| compound | symmetry | case | functional | remark | result | measured |
|---|---|---|---|---|---|---|
| Fe3Ni3Pt2 | P4mm | - | GGA-PBEsol | - | heat of formation -0.12 eV per atom | - |
| CdInO4Sc | R3m | - | SevenNet-l3i5+D3(BJ) (machine-learned potential) | - | bulk elastic modulus 138 GPa | - |
| CdLi2SiTe4 | I-4 | sheared by +4.5% between the [100] and [001] axes | PW91 | doubtful: it includes the strain energy of another functional's geometry | strain energy 3.103 meV per atom | - |
| Sr2HfNbO6 | P4/mmm | on the lattice of Ba2HfNbO6 | GGA-PBEsol | - | single-crystal elastic constant C33 302.9 GPa; single-crystal elastic constant C44 64.33 GPa | - |
| LuGaAl2O6 | R3 | -1.2% biaxial strain in the (10-10) plane | GGA-PBE | - | c-axis lattice parameter 13.62 Å; ρ 6.517 g/cm3; mean nearest-neighbour distance 1.921 Å; shortest center-to-vertex distance in the Al coordination polyhedron 1.854 Å; longest center-to-vertex distance in the Al coordination polyhedron 2.029 Å; strain along the (10-10) plane normal 0.924 % | - |
| CoFe2Ni | P4mm | +0.75% [100] uniaxial strain | GGA-PBEsol | - | magnetic moment per atom 1.81 μB per atom | - |
| Bi3SbTe6 | C2/m | - | GFN1-xTB (tight binding) | - | volume 30.4 Å³ per atom | - |
| Pt3S5Se | - | two-dimensional (2D) nanosheet, +1.5% in-plane biaxial strain | RPBE | doubtful | electron affinity (EA) 4.37 eV | - |
| PtNi3Si4 | Pm | -1.5% biaxial strain in the (001) plane | GGA-PBEsol | - | mean density of states in a window of roughly ±0.2 eV centred on E_F 0.288 states/eV per atom; strain energy 5.962 meV per atom; average in-plane stress (tensile positive) -5.002 GPa | - |
| CeRu2Si2 | I4/mmm | -0.5% (001) biaxial strain | r2SCAN meta-GGA | - | computed band-gap energy 0.00 eV | unstrained CeRu2Si2 (I4/mmm): band gap 0 eV (a metal, no gap) |
| K2PtC2 | P-3m1 | -1% biaxial strain in the (0001) plane | GGA-PBE | - | lattice parameter a 5.136 Å; c-axis lattice parameter 5.227 Å; ρ 4.135 g/cm3; mean nearest-neighbour distance 2.110 Å; shortest center-to-vertex distance in the Pt coordination polyhedron 1.976 Å; longest center-to-vertex distance in the Pt coordination polyhedron 1.976 Å | unstrained K2PtC2 (P-3m1): a = 5.094, c = 5.227 Å (4 K, neutron powder diffraction) |
| titanium(IV) sulfide (TiS2) | P63mc | - | optB86b-vdW | - | mean density of states in a window of roughly ±0.2 eV centred on E_F 0.134 states/eV per atom | - |